In2GaScAl2N6 (Cm) | PET-OMAD-S (machine-learned potential) | Voigt–Reuss–Hill shear modulus 72.29 GPa | Young's modulus (Voigt–Reuss–Hill average) 188.8 GPa | highest Γ-point phonon frequency of the simulation cell 684.7 cm-1 | enthalpy of mixing ΔH_mix from the P31m end members In2GaAl3N6 and In2GaSc3N6 -10.18 meV atom⁻¹
TaNb2VO8 (C222) | SevenNet-0 (machine-learned potential) (remark: doubtful: it relaxed to a cell whose proportions differ from the given one's by over 8%) | Voigt–Reuss–Hill shear modulus 22.47 GPa | Young's modulus (Voigt–Reuss–Hill average) 63.77 GPa | highest Γ-point phonon frequency of the simulation cell 655.5 cm-1 | Poisson's ratio (Voigt–Reuss–Hill average) 0.419 | polycrystalline longitudinal elastic wave velocity vl 5.351 km/s | transverse elastic wave velocity in the polycrystal 1.998 km/s
Sn3PbSe4 (Pm-3m) | PET-OMAD-S (machine-learned potential) | Voigt–Reuss–Hill shear modulus 21.84 GPa | Young's modulus (Voigt–Reuss–Hill average) 56.97 GPa | enthalpy of mixing ΔH_mix from the Fm-3m end members PbSe and SnSe 3.383 meV atom⁻¹ | Poisson's ratio (Voigt–Reuss–Hill average) 0.304 | polycrystalline longitudinal elastic wave velocity vl 3.380 km/s | transverse elastic wave velocity in the polycrystal 1.793 km/s
Sn2Si3C4Ge (R3m) | MACE-MPA-0 (machine-learned potential) | Voigt–Reuss–Hill shear modulus 53.10 GPa | Young's modulus (Voigt–Reuss–Hill average) 139.3 GPa | elastic modulus C11 186.2 GPa | elastic modulus C12 82.16 GPa | elastic modulus C13 81.04 GPa | elastic modulus C33 260.8 GPa
Pd2GeSi (P21/m) | MACE-MPA-0 (machine-learned potential) | Voigt–Reuss–Hill shear modulus 49.84 GPa | Young's modulus (Voigt–Reuss–Hill average) 132.0 GPa
RuCoCuAl3 (Amm2) | PET-OMat-S (machine-learned potential) | Voigt–Reuss–Hill shear modulus 69.27 GPa | Young's modulus (Voigt–Reuss–Hill average) 181.5 GPa
MgZnSn2O6 (R3) | rigid-ion Morse (force field) | Voigt–Reuss–Hill shear modulus 64.38 GPa | Young's modulus (Voigt–Reuss–Hill average) 168.9 GPa | highest Γ-point phonon frequency of the simulation cell 753.3 cm-1 | enthalpy of mixing ΔH_mix from the R-3 end members ZnSnO3 and MgSnO3 0.130 meV atom⁻¹
Cd2AsI (P3m1) | PBE+D3(BJ) (remark: doubtful) | Voigt–Reuss–Hill shear modulus 5.26 GPa | Young's modulus (Voigt–Reuss–Hill average) 14.84 GPa | elastic modulus C11 51.03 GPa | elastic modulus C12 42.42 GPa | elastic modulus C13 10.14 GPa | elastic modulus C33 36.77 GPa
SiGe4C (Cm) | PET-OMat-S (machine-learned potential) | Voigt–Reuss–Hill shear modulus 34.04 GPa | Young's modulus (Voigt–Reuss–Hill average) 86.31 GPa | highest Γ-point phonon frequency of the simulation cell 769.2 cm-1 | Poisson's ratio (Voigt–Reuss–Hill average) 0.268 | polycrystalline longitudinal elastic wave velocity vl 4.786 km/s | transverse elastic wave velocity in the polycrystal 2.695 km/s
IrCo2NiAl4 (Pmmm) | MACE-MPA-0 (machine-learned potential) | Voigt–Reuss–Hill shear modulus 97.07 GPa | Young's modulus (Voigt–Reuss–Hill average) 250.4 GPa | Poisson's ratio (Voigt–Reuss–Hill average) 0.290
La3YSe4 (Pm-3m) | PET-OMAD-S (machine-learned potential) | Voigt–Reuss–Hill shear modulus 18.78 GPa | Young's modulus (Voigt–Reuss–Hill average) 51.33 GPa | highest Γ-point phonon frequency of the simulation cell 187.9 cm-1 | enthalpy of mixing ΔH_mix from the Fm-3m end members LaSe and YSe 20.53 meV atom⁻¹ | Poisson's ratio (Voigt–Reuss–Hill average) 0.366
ScCu2InO4 (P-3m1) | DFT-LDA | Voigt–Reuss–Hill shear modulus 43.19 GPa | Young's modulus (Voigt–Reuss–Hill average) 118.5 GPa | elastic modulus C11 210.5 GPa | elastic modulus C12 82.80 GPa | elastic modulus C13 122.1 GPa
WMoSi4 (Cmmm) | PET-OMAD-S (machine-learned potential) | Voigt–Reuss–Hill shear modulus 164.1 GPa | Young's modulus (Voigt–Reuss–Hill average) 390.3 GPa | Poisson's ratio (Voigt–Reuss–Hill average) 0.189 | polycrystalline longitudinal elastic wave velocity vl 7.250 km/s | transverse elastic wave velocity in the polycrystal 4.489 km/s | elastic-constant Debye temperature TD 621.6 K
HfSnS2Se2 (Pm) | SevenNet-0+D3(BJ) (machine-learned potential) | Voigt–Reuss–Hill shear modulus 18.45 GPa | Young's modulus (Voigt–Reuss–Hill average) 47.54 GPa | Poisson's ratio (Voigt–Reuss–Hill average) 0.288
In2AlGa5N2As6 (Cm) | PET-OMAD-S (machine-learned potential) | Voigt–Reuss–Hill shear modulus 38.50 GPa | Young's modulus (Voigt–Reuss–Hill average) 98.71 GPa | highest Γ-point phonon frequency of the simulation cell 622.7 cm-1 | enthalpy of mixing ΔH_mix from the Pmm2 end members InGa3NAs3 and InAl3NAs3 -8.041 meV atom⁻¹
MgCd2ZnTe4 (I-4) | PBE+D3(BJ) | Voigt–Reuss–Hill shear modulus 11.57 GPa | Young's modulus (Voigt–Reuss–Hill average) 31.59 GPa | elastic modulus C11 49.63 GPa | elastic modulus C12 37.13 GPa | elastic modulus C13 33.17 GPa | elastic modulus C33 45.98 GPa
cubic mercury telluride (F-43m) | Stillinger-Weber (force field) | Voigt–Reuss–Hill shear modulus 14.42 GPa | Young's modulus (Voigt–Reuss–Hill average) 38.85 GPa | elastic modulus C11 56.65 GPa | elastic modulus C12 35.13 GPa | elastic modulus C44 17.55 GPa | Poisson's ratio (Voigt–Reuss–Hill average) 0.347; vs experiment: shear modulus 14.7 GPa, Young's modulus 39.4 GPa (290 K, Hill average from single-crystal stiffnesses), C11 54.8 GPa (zincblende, 290 K), C12 36.6 GPa (cubic), C44 20.4 GPa (single crystal, 290 K), Poisson's ratio 0.344 (isotropic average of measured elastic constants)
diindium pentatelluride (I4/m) | PET-OMat-S (machine-learned potential) | Voigt–Reuss–Hill shear modulus 14.29 GPa | Young's modulus (Voigt–Reuss–Hill average) 32.53 GPa | elastic modulus C11 30.04 GPa | elastic modulus C12 -4.11 GPa | elastic modulus C13 11.68 GPa | elastic modulus C33 54.70 GPa
NiAgAl2 (R-3m) | MACE-MPA-0 (machine-learned potential) | Voigt–Reuss–Hill shear modulus 36.12 GPa | Young's modulus (Voigt–Reuss–Hill average) 96.81 GPa | elastic modulus C11 144.1 GPa | elastic modulus C12 81.81 GPa | elastic modulus C13 61.70 GPa | elastic modulus C33 215.1 GPa
Sc2AlGaO6 (R3) | MACE-MPA-0 (machine-learned potential) | Voigt–Reuss–Hill shear modulus 87.39 GPa | Young's modulus (Voigt–Reuss–Hill average) 224.7 GPa | highest Γ-point phonon frequency of the simulation cell 654.8 cm-1 | enthalpy of mixing ΔH_mix from the R3c end members ScAlO3 and ScGaO3 4.036 meV atom⁻¹ | Poisson's ratio (Voigt–Reuss–Hill average) 0.286 | polycrystalline longitudinal elastic wave velocity vl 8.075 km/s
Ag2CuAl (P3m1) | EAM (force field) | Voigt–Reuss–Hill shear modulus 33.62 GPa | Young's modulus (Voigt–Reuss–Hill average) 91.26 GPa | elastic modulus C11 166.0 GPa | elastic modulus C12 96.62 GPa | elastic modulus C13 72.89 GPa | elastic modulus C33 149.4 GPa
ScInGa2O6 (R3) | GGA-PBEsol | Voigt–Reuss–Hill shear modulus 75.25 GPa | Young's modulus (Voigt–Reuss–Hill average) 198.3 GPa | elastic modulus C11 325.0 GPa | elastic modulus C12 165.5 GPa | elastic modulus C13 110.5 GPa | elastic modulus C33 243.7 GPa
Pb4Te3Se (Pm-3m) | rev-vdW-DF2 | Voigt–Reuss–Hill shear modulus 25.56 GPa | Young's modulus (Voigt–Reuss–Hill average) 64.06 GPa | enthalpy of mixing ΔH_mix from the Fm-3m end members PbSe and PbTe 22.83 meV atom⁻¹ | Poisson's ratio (Voigt–Reuss–Hill average) 0.253 | polycrystalline longitudinal elastic wave velocity vl 3.105 km/s | transverse elastic wave velocity in the polycrystal 1.784 km/s
Sr2CaPbO (P4/mmm) | GGA-PBEsol (remark: doubtful) | Voigt–Reuss–Hill shear modulus 38.45 GPa | Young's modulus (Voigt–Reuss–Hill average) 91.58 GPa | Poisson's ratio (Voigt–Reuss–Hill average) 0.191 | polycrystalline longitudinal elastic wave velocity vl 4.190 km/s | transverse elastic wave velocity in the polycrystal 2.590 km/s | elastic-constant Debye temperature TD 289.3 K